Simulation summary

At the DFT-r2SCAN level, the (11-20) surface plane of Ti4C2GeSn [P-6m2] (6.2 Å film) shows a D(E) averaged from about 0.2 eV below to about 0.2 eV above E_F of 0.678 states/eV per atom.
At the DFT-PBEsol level, the (110) surface plane of AuGeP2 [I-42d] (7.8 Å film) shows a conduction band minimum below the vacuum level of 4.97 eV.
According to SCAN+rVV10, Te-site Sb (site 1 of 3) in ordered PbSe0.375Te0.625 [P2/m] (1 in 10) (remark: doubtful: it includes the strain energy of another functional's geometry) has a substitution energy of 1.24 eV.
According to DFT-HSE06, Zn-site Cd in ZnMg2O3 [P4_2/mmc] (1 in 8) (remark: doubtful: it includes the strain energy of another functional's geometry) has a substitution energy of 1.21 eV.
At the DFT-HSE06 level, Gd-site Ca in cubic Laves phase Ni2Gd (12.5% Ca) shows a D(E) averaged from about 0.4 eV below to about 0.4 eV above E_F of 0.453 states/eV per atom, a spin polarisation near the Fermi level of 44.94 %, a total spin moment m_s of the cell of 48.09 μ_B and a maximum site-projected spin moment of 7.400 μ_B.
At the vdW-DF3-opt2 level, MgLaPtGe2 [I-4m2] shows a D(E) averaged from about 0.4 eV below to about 0.4 eV above E_F of 0.267 states/eV per atom.
At the DFT-PBEsol level, the (10-10) surface plane of Ag3Au2Y3 [P-62m] (6.4 Å film) shows a work function of 3.43 eV.
According to GW (G₀W₀@r²SCAN), Hf substituting for Ti in ZrTiSi2O8 [Cm] (1 in 4) has a calculated widest gap in the density of states around E_F of 5.555 eV and a calculated E_gap (HOMO-LUMO) of 5.555 eV.
At the rVV10 level, a sheet of IrNi3Se8 [P-3m1] (3 layers) shows a D(E) averaged from about 0.2 eV below to about 0.2 eV above E_F of 0.430 states/eV per atom.
At the DFT-PBEsol level, a neutral B interstitial in Pt2Cu3Al4 [P2/m] (36-atom cell, from the pure elements) shows a ΔE_f of 0.62 eV.
According to DFT-PBEsol, the (111) surface plane of Sc6Mg2O [Fm-3m] (20.8 Å film) has a surface formation energy of 1.27 J/m².
At the vdW-DF-C09 level, Ga substituting for B (4-fold site) in KB3H8 [Cmcm] (1 in 12) (remark: doubtful: it includes the strain energy of another functional's geometry) shows a substitution energy of 0.86 eV.
Experiment gives undoped Cu2Sc2Sr3O5Se2 (I4/mmm) a band gap of 2.9 eV. At the optPBE-vdW level, Se-site Bi in Cu2Sc2Sr3O5Se2 [I4/mmm] (1 in 4) shows a calculated widest gap in the density of states around E_F of 1.164 eV and a calculated E_gap (HOMO-LUMO) of 0.000 eV.
At the PET-OMAD-S (machine-learned potential) level, a neutral Zn-on-Ca antisite defect in ZnCaSi [P6_3/mmc] (24-atom cell, from the pure elements) shows a ΔE_f of 2.72 eV.
At the r²SCAN+D3(BJ)-ATM level, a neutral Cu-on-Pd antisite defect (6-fold site) in CuPd5Se8 [I-4m2] (28-atom cell) shows a D(E) averaged from about 0.4 eV below to about 0.4 eV above E_F of 0.503 states/eV per atom.
According to DFT-PBEsol, Sn-site In (4-fold site) in BiSn3Ag4Ba2 [P-4m2] (1 in 12) has a D(E) averaged from about 0.4 eV below to about 0.4 eV above E_F of 0.450 states/eV per atom.